{"formula": "SiO2", "sg": "C2/c", "case": "+3% uniaxial strain along [001]", "xc": "DFT (PBE)", "remark": "doubtful", "orientationally averaged effective hole mass (harmonic average) [m₀]": 1.832}
{"formula": "MoReSn2S8", "sg": "P3m1", "case": "+3% biaxial strain in the (0001) plane, other dimensions held", "xc": "PBE+D3(BJ)", "average distance from each atom to its closest neighbor [Å]": 2.530, "shortest Re nearest-neighbour distance [Å]": 2.448, "d_max from Re to its first coordination shell [Å]": 2.449}
{"formula": "alpha-AlLi₃H₆", "case": "[0001] axis strained uniaxially by +2%", "xc": "AM05", "average electron effective mass [m₀]": 0.62}
{"formula": "AlGa₄P₅", "sg": "#44", "xc": "DFT (PBE)", "unit cell dimension a [Å]": 3.894, "unit-cell parameter b [Å]": 19.46, "lattice parameter c [Å]": 5.503, "density [g/cm³]": 3.669, "average distance from each atom to its closest neighbor [Å]": 2.382, "shortest Al nearest-neighbour distance [Å]": 2.379}
{"formula": "BiAg₂AsO₆", "sg": "#146", "xc": "MACE-MPA-0 (machine-learned potential)", "remark": "doubtful: it relaxed to a cell whose proportions differ from the given one's by over 8%; without LO-TO splitting", "ω_max(Γ) [1/cm]": 539}
{"formula": "CuCoTe₄", "sg": "#14", "case": "biaxially strained by +3% in the (001) plane", "xc": "PET-OMAD-S (machine-learned potential)", "E_strained − E_unstrained [meV/atom]": 14.45, "direction-averaged in-plane stress σ_ip (positive for tension) [GPa]": 3.407}
{"formula": "VNi₂Co₂Si₃", "sg": "#6", "xc": "DFT (PBE)", "volume per atom [A^3/atom]": 11.7}
{"formula": "Al₂GaAs₂Sb", "sg": "#156", "xc": "DFT-LDA", "elastic stiffness c44 [GPa]": 33.83, "Hill-averaged Poisson ratio": 0.256, "Vickers hardness predicted by an empirical model [GPa]": 5.765, "longitudinal acoustic velocity (polycrystalline average) [km/s]": 5.083, "isotropic aggregate V_S [km/s]": 2.910, "θ_D from elastic constants [K]": 332.5}
{"formula": "PdCo", "sg": "#187", "lab value": "PdCo (Fm-3m): saturation moment per atom 1.16 μB (extrapolated to 0 K and infinite field, magnetic induction)", "xc": "DFT (PBE)", "magnetization M [μ_B/atom]": 1.14}
{"formula": "FeCo2", "sg": "C2/m", "case": "-1.5% uniaxial strain along [001]", "xc": "DFT (PBEsol)", "d_max from Co to its first coordination shell [Å]": 2.512, "avg. transverse strain ε_T [%]": 0.426}
{"formula": "SnGeC₁₄", "sg": "#115", "xc": "GFN1-xTB (tight binding)", "volume per atom [A^3/atom]": 7.3}
{"formula": "Mo₃WSe₂Te₆", "sg": "#44", "xc": "PET-MAD-S 1.6 (machine-learned potential)", "remark": "doubtful: it includes the strain energy of another functional's geometry", "E_f [eV atom⁻¹]": -0.34}
{"formula": "AlGaAs₂", "sg": "#8", "case": "ordered, space group Cm", "xc": "DFT (PBE)", "E_f [eV atom⁻¹]": -0.41}
{"formula": "ZnPb₆Se₇", "sg": "#166", "xc": "DFT (PBEsol)", "volume per atom [A^3/atom]": 26.8}
{"formula": "W5HfSi9", "sg": "Fmm2", "xc": "DFT (PBE)", "electronic density of states near the Fermi level (within about 0.4 eV) [states/eV per atom]": 0.182}
{"formula": "GeBiSb₃Te₇", "sg": "#156", "case": "biaxially strained by +3% in the (0001) plane", "xc": "rev-vdW-DF2", "lattice strain perpendicular to the (0001) planes [%]": -3.206}
{"formula": "alpha-Ga2O3", "sg": "R-3c", "case": "+2% uniaxial strain along [0001], other dimensions held", "lab value": "Ga2O3 (alpha (corundum, rhombohedral), R-3c): electron mass 0.316 m_e (film, along c, infrared ellipsometry)", "xc": "DFT-LDA", "average electron effective mass [m₀]": 0.22}
{"formula": "Cd₂CaAs₂", "sg": "#164", "case": "biaxially strained by +3% in the (0001) plane", "xc": "LAK", "remark": "doubtful: the result may have an error that comes from the set-up or the analysis; without LO-TO splitting", "ω_max(Γ) [1/cm]": 177}
{"formula": "CrTa₃Hf₂C₆", "sg": "#8", "xc": "RPBE", "magnetization M [μ_B/atom]": 0.16}
{"formula": "Sn₂Ag₃Co₃", "sg": "#25", "case": "biaxially strained by +2% in the (100) plane", "xc": "DFT (PBE)", "electronic density of states near the Fermi level (within about 0.2 eV) [states/eV per atom]": 1.006, "spin polarization P close to the Fermi level [%]": -66.69, "E_strained − E_unstrained [meV/atom]": 3.732, "direction-averaged in-plane stress σ_ip (positive for tension) [GPa]": 1.805}
{"formula": "In", "sg": "R-3m", "xc": "r2SCAN meta-GGA", "remark": "doubtful: the k-mesh, or the interpolation on it, may be too coarse", "max. Γ phonon freq. (computed cell) [1/cm]": 135.9}
{"formula": "InSe", "case": "2D sheet", "xc": "DFT-LDA", "E_vac − E_CBM [eV]": 4.46}
{"formula": "Sn₃ZrTe₈", "sg": "#166", "xc": "AM05", "volume per atom [A^3/atom]": 31.6}
{"formula": "CuAu-ordered GaInP₂", "sg": "#115", "xc": "revPBE+D3(BJ)", "volume per atom [A^3/atom]": 22.5}